Simulation summary

SevenNet-0 (machine-learned potential) run on lithium iron dioxide (space group C2/m, No. 12) (remark: doubtful: it relaxed to a cell whose proportions differ from the given one's by over 8%) finished: bulk modulus = 96 GPa; vs expt.: LiFeO2 (disordered rock salt, Fm-3m): bulk modulus 152.8 GPa (300 K, synchrotron powder XRD)
PBEsol run on Ba2GaFeO4F2 (space group I4/mmm, No. 139) finished: electronic DOS in a window of about ±0.2 eV centered on the Fermi energy = 0.387 states/eV per atom, spin polarization near the Fermi level = -64.55 %, largest on-site spin moment = 3.455 Bohr magnetons
revTPSS run on In5Cl9 (space group R-3c), at 6 GPa finished: electron effective mass = 0.46 m₀
PBE run on NbW2MoSe8 (space group Pmm2, No. 25), +2% uniaxial strain along [001], other dimensions held (remark: doubtful: the average over energy may be far from the value at the Fermi level itself, and can even change the other way) finished: electronic DOS in a window of about ±0.4 eV centered on the Fermi energy = 0.267 states/eV per atom
MACE-MPA-0 (machine-learned potential) run on SrCaAl4Si4 (space group P2/m), -1% biaxial strain in the (001) plane finished: energy difference ΔE with respect to the unstrained lattice = 1.560 meV atom⁻¹, ⟨σ_∥⟩ (tension positive) = -1.158 GPa
LDA run on VSSe (space group P3m1, No. 156) finished: electronic DOS in a window of about ±0.4 eV centered on the Fermi energy = 0.754 states/eV per atom, spin polarization near the Fermi level = -1.22 %, largest on-site spin moment = 0.183 Bohr magnetons
PBE run on SnSi2O6 (space group C2, No. 5), -0.5% uniaxial strain along [100] finished: energy difference ΔE with respect to the unstrained lattice = 0.095 meV atom⁻¹, uniaxial normal stress (compression negative) = -0.219 GPa
PBEsol run on ferroelectric orthorhombic hafnium(IV) oxide finished: bulk modulus = 231 GPa; vs expt.: HfO2 (PbCl2 type, Pnma): bulk modulus 340 GPa
PET-MAD-S 1.6 (machine-learned potential) run on TiSn3O8 (space group Immm), -4.5% uniaxial strain along [100], other dimensions held finished: energy difference ΔE with respect to the unstrained lattice = 34.99 meV atom⁻¹, uniaxial normal stress (compression negative) = -22.28 GPa
LDA run on LaCu2 (space group P6/mmm, No. 191) finished: mean atomic volume = 19.2 Å³/atom; vs expt.: volume 20.81 Å³/atom (diffraction)
LDA run on dialuminum tritelluride (space group P-3m1, No. 164), +2.4% uniaxial strain along [11-20], other dimensions held finished: electronic DOS in a window of about ±0.2 eV centered on the Fermi energy = 0.333 states/eV per atom
PBEsol run on Fe3Co5 (space group Pmm2, No. 25), -0.8% biaxial strain in the (010) plane (remark: doubtful) finished: longest Co bond length in the first coordination shell = 2.432 Å, strain perpendicular to the (010) plane = 0.325 %
r2SCAN run on SnHfSi2O8 (space group Imm2, No. 44), -0.8% biaxial strain in the (001) plane finished: mean atomic volume = 9.9 Å³/atom
HSE06@PBE run on Ga3PAsSb (space group Imm2), +1% biaxial strain in the (001) plane finished: calculated lowest direct band-gap energy E_dir = 0.962 eV
PBE run on NiAs-type manganese mononitride (remark: not the ground state) finished: net spin moment = 1.07 Bohr magnetons per atom
PBE run on Ga3Sb2P5 (space group R3m) finished: calculated band gap = 0.22 eV
PBE run on MgMn6Sn6 (space group P6/mmm, No. 191), no spin finished: total energy relative to the ferromagnetically initialized calculation = 496.8 meV per Mn atom
PBEsol run on Ti2NbCN2 (space group Amm2, No. 38), -0.5% biaxial strain in the (100) plane finished: electronic DOS in a window of about ±0.4 eV centered on the Fermi energy = 0.365 states/eV per atom, energy difference ΔE with respect to the unstrained lattice = 1.277 meV atom⁻¹, ⟨σ_∥⟩ (tension positive) = -3.896 GPa
HSE06 run on MgGeNAs (space group P3m1, No. 156) finished: calculated lowest direct band-gap energy E_dir = 1.886 eV
SevenNet-0 (machine-learned potential) run on FeSi-type ruthenium monosilicide, +3.6% biaxial strain in the (001) plane, other dimensions held finished: energy difference ΔE with respect to the unstrained lattice = 25.10 meV atom⁻¹, ⟨σ_∥⟩ (tension positive) = 4.726 GPa
LDA run on Co2NiAg (space group Pmm2) finished: net spin moment = 0.96 Bohr magnetons per atom
WC run on NbZr2TiO8 (space group I-4, No. 82) finished: mean atomic volume = 10.8 Å³/atom
PBEsol run on Sr2BiNbO6 (space group I4/m, No. 87) finished: electron effective mass = 0.56 m₀
PBE+D4 run on paraguanajuatite (dibismuth triselenide) finished: mean atomic volume = 28.1 Å³/atom; vs expt.: volume 28.38 Å³/atom (diffraction)